Simulation summary

- Li2CuNi5 [I4/mmm]: r²SCAN volume per atom 11 Å³ per atom
- IrCuZnSn [I-4m2]: optPBE-vdW volume per atom 16 Å³ per atom
- wolframite-type zinc tungstate, +2.4% uniaxial strain along [001]: DFT-LDA volume per atom 11 Å³ per atom; vs expt.: unstrained ZnWO4 (P2/c): volume 11.03 Å³/atom (diffraction)
- Ga2AlTe3 [C2/m]: r2SCAN+D3(BJ) volume per atom 31 Å³ per atom
- CuAl3As2S2 [P-4m2]: r²SCAN volume per atom 21 Å³ per atom
- Ni2PdSn [P4/mmm]: GGA-PBEsol volume per atom 14 Å³ per atom
- Ba2Ag5LaSe5S [Cm]: GGA-PBEsol volume per atom 25 Å³ per atom
- CoNi2Al [R-3m]: PET-OMat-S (machine-learned potential) volume per atom 12 Å³ per atom